DFT (PBEsol) predicts that Al₈PAs₃Sb₄ (No. 160) has a ΔE_f of -0.2 eV per atom. r2SCAN meta-GGA predicts that ScTaO₄ (No. 10) (remark: doubtful: it includes the strain energy of another functional's geometry) has a ΔE_f of -3.2 eV per atom. MACE-MPA-0 (machine-learned potential) predicts that K₂PdSe₂ (No. 36) has a ΔE_f of -0.9 eV per atom. PET-MAD-S 1.6 (machine-learned potential) gives Be2SnSiAs4 (I-4) a ΔE_f of -0.3 eV per atom. HSE06 hybrid DFT predicts that LaY₂ScIn₄ (No. 166) (remark: doubtful: it includes the strain energy of another functional's geometry) has a ΔE_f of -0.5 eV per atom. HSE06 hybrid DFT gives TlAuI₆ (No. 12) a ΔE_f of -0.3 eV per atom. r2SCAN meta-GGA predicts that Ti4Mn16Al3Ga (P-43m) has a ΔE_f of 0.1 eV per atom. PBEsol+D3 predicts that Rb₄OBr₂ (No. 139) (remark: doubtful: it includes the strain energy of another functional's geometry) has a ΔE_f of -1.8 eV per atom. DFT (PBEsol) predicts that Pt₃Cu₂In (No. 65) has a ΔE_f of -0.3 eV per atom. HSE06 hybrid DFT gives Zr6NO2 (Pnnm) (remark: doubtful: it includes the strain energy of another functional's geometry) a ΔE_f of -1.7 eV per atom. SCAN gives GeP2 (Pa-3) (remark: doubtful: it includes the strain energy of another functional's geometry) a ΔE_f of 0.1 eV per atom. Experiment gives PtAl2 (Fm-3m) a formation enthalpy of -252 kJ/mol (quoted from the de Boer and Pretorius compilations). BEEF-vdW gives fluorite-type PtAl₂ (No. 225) (remark: doubtful: it includes the strain energy of another functional's geometry) a ΔE_f of -0.8 eV per atom. r2SCAN meta-GGA predicts that Y₆RuGa₂ (No. 189) has a ΔE_f of -0.5 eV per atom. DFT (PBEsol) predicts that CoPt₂Cu (No. 166) has a ΔE_f of -0.1 eV per atom. OFR2 gives Ti₂V₂AlN₃ (No. 194) (remark: doubtful: it includes the strain energy of another functional's geometry) a ΔE_f of -1.4 eV per atom. r2SCAN meta-GGA gives Ca₂Pd₃Sn₂ (No. 160) a ΔE_f of -0.7 eV per atom. PET-OMat-S (machine-learned potential) gives Ta₂W₃Si₁₀ (No. 12) a ΔE_f of -0.4 eV per atom. HSE06 hybrid DFT predicts that PtAu₁₅ (No. 187) has a ΔE_f of 0.0 eV per atom. PET-OMat-S (machine-learned potential) predicts that quaternary Heusler MnRhCoSn has a ΔE_f of -0.3 eV per atom. GAM predicts that Nb₈Ru (No. 139) (remark: doubtful: it includes the strain energy of another functional's geometry) has a ΔE_f of -0.1 eV per atom. MACE-MPA-0 (machine-learned potential) predicts that La₁₀Ag₈ZnCu (No. 139) has a ΔE_f of -0.3 eV per atom. DFT (PBEsol) gives Pt2Zn4AlSi (P-6m2) a ΔE_f of -0.5 eV per atom. DFT (PBEsol) predicts that Zn₂SnSe₂S₂ (No. 3) has a ΔE_f of -0.5 eV per atom. DFT (PBEsol) predicts that SrMgCu₂Ga₂ (No. 164) has a ΔE_f of -0.3 eV per atom. WC gives Ba₄SO₃ (No. 215) (remark: doubtful: it includes the strain energy of another functional's geometry) a ΔE_f of -2.3 eV per atom. r²SCAN+SOC predicts that Ag₄CuAuN₂Te₈ (No. 81) has a ΔE_f of 0.3 eV per atom. MACE-MPA-0 (machine-learned potential) gives ZrNi6Si6 (P6/mmm) a ΔE_f of -0.6 eV per atom. HSE06 hybrid DFT predicts that Ga₂AlBAs₄ (No. 8) has a ΔE_f of -0.3 eV per atom. r2SCAN meta-GGA gives LaY2Ag6Al6 (Fmmm) a ΔE_f of -0.3 eV per atom. r2SCAN meta-GGA predicts that In5Ga3NAs7 (R3) has a ΔE_f of -0.1 eV per atom. MACE-MPA-0 (machine-learned potential) predicts that Ca₂Zn₄Al₃Sn (No. 21) has a ΔE_f of -0.3 eV per atom. PET-OMAD-S (machine-learned potential) predicts that GeSi₃C₃Sn (No. 156) has a ΔE_f of 0.3 eV per atom.